DFT results

| Crystal | Space group | Case | measured | Theory | Remark | Result |
|---|---|---|---|---|---|---|
| Au₂Cu₂SbSn | I4mm, tetragonal | - | - | GGA-PBEsol | - | heat of formation -0.1 eV atom⁻¹ |
| Cu₃Ni₂ | I4/mmm, tetragonal | +3% uniaxial deformation along [110] | - | GGA-PBEsol | - | E(ε) − E(0) 3.468 meV per atom; applied uniaxial stress (σ > 0 for tension) 3.610 GPa |
| BP | P-6m2, hexagonal | -2% (0001) biaxial strain | unstrained BP (zinc blende, F-43m): highest zone-centre phonon 794 cm⁻¹ (300 K, Raman scattering) | rev-vdW-DF2 | without LO-TO splitting | highest optical phonon frequency at Γ 1039 cm^-1 |
| Ti2NbVSi8 | C222 | - | - | r²SCAN | - | N(E) within ~0.4 eV of EF 0.291 states/eV per atom |
| AlB₂ | P6/mmm, hexagonal | - | bulk modulus 170 GPa | GGA-PBE | - | B0 184 GPa |
| Li4NiHg2Sn | R3m | - | - | r²SCAN | - | N(E) within ~0.2 eV of EF 0.321 states/eV per atom |
| Fe4Ni | Fmmm | -1% biaxial strain in the (001) plane | - | DFT-LDA | - | first-shell Ni bond distance (max.) 2.379 Å; relative change in the (001) interplanar spacing 0.815 % |
| AlHf₄N₃ | P6₃/mmc, hexagonal | +1% (0001) biaxial strain | - | GGA-PBEsol | - | atomic volume 13 Å3/atom |